[GGA-PBEsol] ordered Cs0.5Li0.5TaO3 [R32], lattice fixed to that of RbLiTa2O6: mean nearest-neighbour (NN) spacing = 2.109 angstrom, avg. NN distance at the Cs site (12 neighbors) = 2.807 angstrom
[revPBE] Heusler Ni2VSn [Fm-3m]: net spin moment = 0.3 μ_B/atom
[GGA-PBE] CaCoGe2 [Immm]: ΔE_f = -0.4 eV/atom
[PBEsol+D3(BJ)] γ-P3N5 [Imm2], +2.4% biaxial strain in the (001) plane, other dimensions held: elastic strain energy = 18.06 meV/atom, average in-plane stress (tensile positive) = 12.61 GPa
[DFT-LDA] ordered In0.5Al0.5N [P3m1] (remark: without LO-TO splitting): maximum zone-center phonon frequency (no LO-TO splitting) = 727 cm^-1
[GGA-PBE] NaNbS2 [P6_3/mmc], +1.5% (10-10) biaxial strain (remark: without LO-TO splitting): maximum zone-center phonon frequency (no LO-TO splitting) = 397 cm^-1
[PET-MAD-S 1.6 (machine-learned potential)] Ir2PtPdSi4 [Pm], -0.8% (001) biaxial strain: volume per atom = 14 Å^3/atom
[r2SCAN meta-GGA] ordered Cd0.5Zn0.5In2O4 [F-43m] (remark: doubtful): reciprocal of the direction-averaged inverse hole effective mass = 2.813 m0
[rSCAN] rock-salt PbTe: K_0 = 42 GPa; vs experiment: bulk modulus = 39.8 GPa
[GGA-PBE] PtPd2 [Fmmm]: volume per atom = 15 Å^3/atom
[MACE-MPA-0 (machine-learned potential)] MnPd5Ni6 [P4/mmm]: arithmetic mean of the Voigt and Reuss shear moduli = 66.97 GPa, Hill-averaged Young's modulus = 177.1 GPa, elastic stiffness coefficient c11 = 251.3 GPa, elastic stiffness coefficient c12 = 85.48 GPa, elastic stiffness coefficient c13 = 153.4 GPa, elastic stiffness coefficient c33 = 209.3 GPa
[WC] Mn3AlC [Pm-3m]: DOS near E_F (about ±0.2 eV) = 0.719 states/eV per atom, spin polarization ratio near the Fermi energy = -36.66 %, maximum spin magnetic moment on a single atom = 1.234 Bohr magnetons; vs experiment: ordered moment = 1.25 μB (perovskite type, for Mn)
[GGA-PBE] HfSi [Fm-3m]: DOS near E_F (about ±0.2 eV) = 0.263 states/eV per atom, average v_F = 4.462 10⁵ m/s
[DFT-LDA] HfO2 [P-3m1]: volume per atom = 13 Å^3/atom; vs experiment: HfO2 (P21/c): volume = 11.53 Å³/atom (diffraction)
[GGA-PBE] A-site-ordered perovskite BaLaCo2O6 [P4/mmm], +1.5% shear strain between [001] and [110]: DOS near E_F (about ±0.2 eV) = 0.823 states/eV per atom, spin polarization ratio near the Fermi energy = -75.70 %, maximum spin magnetic moment on a single atom = 1.713 Bohr magnetons, elastic strain energy = 0.809 meV/atom, shear stress σ_s = 1.480 GPa
[MACE-MPA-0 (machine-learned potential)] cubic CsSnBr3 [Pm-3m]: volume per atom = 41 Å^3/atom
[PET-OMat-S (machine-learned potential)] HfCrAs4 [Cm]: arithmetic mean of the Voigt and Reuss shear moduli = 58.07 GPa, Hill-averaged Young's modulus = 150.3 GPa, Poisson's ratio (Hill) = 0.294, v_L (polycrystal) = 4.917 km/s, isotropic aggregate V_S = 2.657 km/s, Debye temperature from elastic wave velocities = 337.9 K
[DFT-LDA] tetragonal BiOI [P4/nmm]: volume per atom = 23 Å^3/atom; vs experiment: volume = 24.34 Å³/atom (295 K, diffraction)
[SevenNet-l3i5 (machine-learned potential)] Nb2CN [P4/mmm]: volume per atom = 11 Å^3/atom
[HSEsol] Sn3SSe5 [P3m1]: calculated E_g (direct) = 1.407 eV; vs experiment: Sn3SSe5 (alloy, P-3m1): optical gap = 1.41 eV (300 K, piezoreflectance)
[MACE-MPA-0+D3(BJ) (machine-learned potential)] MgPbZrHfO6 [I-4]: ΔE_f = -2.9 eV/atom
[r2SCAN meta-GGA] Ba2LaCu2TaO8 [P4/mmm]: volume per atom = 14 Å^3/atom; vs experiment: volume = 13.55 Å³/atom (diffraction)
[r2SCAN+D3(BJ)] W2TiMoSe8 [Pmm2], +2% biaxial strain in the (010) plane: cell length a = 3.396 angstrom, unit cell dimension b = 12.79 angstrom, lattice constant c = 5.929 angstrom, mass per unit volume = 7.375 g/cm³, mean nearest-neighbour (NN) spacing = 2.543 angstrom, shortest W–X distance (X in the first shell) = 2.533 angstrom
[PBE+D3(BJ)] ReSSe [P-1] (remark: doubtful): CBM effective mass = 0.75 m0
[GGA-PBEsol] Rb2TaCl6 [Fm-3m] (remark: doubtful: it includes the strain energy of another functional's geometry): ΔE_f = -1.7 eV/atom; vs experiment: Rb2TaCl6 (phase not stated): formation enthalpy = -1669 kJ/mol (single crystal, 298 K)
[PET-OMat-S (machine-learned potential)] Al6PAs5 [Pm], -4.5% biaxial strain in the (001) plane: elastic strain energy = 48.92 meV/atom, average in-plane stress (tensile positive) = -8.073 GPa
[GGA-PBE] Mg2Sb [Fm-3m]: DOS near E_F (about ±0.2 eV) = 0.679 states/eV per atom, average v_F = 7.467 10⁵ m/s
[HSE06 hybrid DFT] Zn3S2Se [P3m1]: calculated E_g (direct) = 2.731 eV
[r2SCAN meta-GGA] lonsdaleite Si, +2.4% uniaxial strain parallel to [0001]: calculated E_g (direct) = 1.607 eV; vs experiment: unstrained Si (phase not stated): smallest direct gap = 3.4 eV (4 K)
[DFT-LDA] In2GaAlO6 [Cm]: volume per atom = 11 Å^3/atom
[DFT-LDA] BiTaS2Se2 [P3m1], under an applied pressure of 1.5 GPa: DOS near E_F (about ±0.2 eV) = 0.665 states/eV per atom
[PET-MAD-S 1.6+D3(BJ) (machine-learned potential)] AlB7N6P2 [Cm]: volume per atom = 11 Å^3/atom